Computed values

Calculations on Si (Pm-3m) with PBEsol (remark: doubtful) yield a ⟨v_F⟩ of 13.38 10⁵ m/s.

Calculations on Hg (P6/mmm) (+1.6% uniaxial strain along [0001]) with r2SCAN yield a ⟨v_F⟩ of 9.819 10⁵ m/s, an elastic strain energy of 0.443 meV atom⁻¹ and an axial stress under uniaxial loading (tensile positive) of 0.408 GPa.

With r2SCAN, we obtain for B1 CrN (uniaxial [111] strain of -3%) (remark: not the ground state) a ⟨v_F⟩ of 2.559 10⁵ m/s, a spin polarisation near the Fermi level of 74.71 % and a highest spin moment of any atom of 2.834 Bohr magnetons. In the lab, unstrained CrN (Fm-3m) shows an ordered moment of 2.4 μB (for Cr, in the orthorhombic phase below the Néel point, by neutron diffraction).

Calculations on hcp Mg (#194) (initially HCP) with TPSS (remark: doubtful) yield a ⟨v_F⟩ of 8.881 10⁵ m/s.

Calculations on orthorhombic Ti2SiSn (#47) with r2SCAN (remark: doubtful) yield a ⟨v_F⟩ of 3.718 10⁵ m/s.

With LDA, we obtain for hexagonal ZrHfN2 (#187) (biaxial ε_∥ = +1.6%, (0001) plane) (remark: doubtful) a ⟨v_F⟩ of 4.756 10⁵ m/s.

With r2SCAN, we obtain for hcp Ni (P63/mmc) (remark: doubtful) a ⟨v_F⟩ of 2.719 10⁵ m/s.

With r2SCAN, we obtain for trigonal HgMnPI (#156) a ⟨v_F⟩ of 2.796 10⁵ m/s and a highest spin moment of any atom of 3.505 Bohr magnetons.

With BLYP, we obtain for L12 Cu3Au (#221) (remark: doubtful) a ⟨v_F⟩ of 9.010 10⁵ m/s.

Calculations on NiPd (P-6m2) with revPBE (remark: doubtful) yield a ⟨v_F⟩ of 1.865 10⁵ m/s.

Calculations on hexagonal HfN (#194) with LDA (remark: doubtful) yield a ⟨v_F⟩ of 5.159 10⁵ m/s.

Calculations on hexagonal RhLi (#187) (biaxial ε_∥ = -2%, (0001) plane) with r2SCAN yield a ⟨v_F⟩ of 4.943 10⁵ m/s, an elastic strain energy of 15.81 meV atom⁻¹ and an average in-plane stress (tensile positive) of -9.545 GPa.

Calculations on NaNbO2 (R-3m) with PW91 (remark: doubtful) yield a ⟨v_F⟩ of 3.717 10⁵ m/s.

Calculations on tetragonal TaAs2 (#139) (at the lattice parameters of WAs2) with vdW-DF-C09 (remark: doubtful) yield a ⟨v_F⟩ of 4.737 10⁵ m/s.

Calculations on CdI2-type PtSe2 with r²SCAN+rVV10 (remark: doubtful) yield a ⟨v_F⟩ of 4.102 10⁵ m/s.

With PBEsol, we obtain for hexagonal IrRu (#187) a ⟨v_F⟩ of 5.298 10⁵ m/s, a directionally averaged bare plasma frequency of 8.143 eV, a basal-plane Drude plasma energy ħω_p of 8.184 eV, an intraband plasma frequency ω_p (E ∥ c) of 8.060 eV, a mean ρ_0 × λ over crystal directions of 4.982 10⁻¹⁶ Ω m² and a basal-plane resistivity scaling figure of merit (ρ_0λ) of 5.114 10⁻¹⁶ Ω m².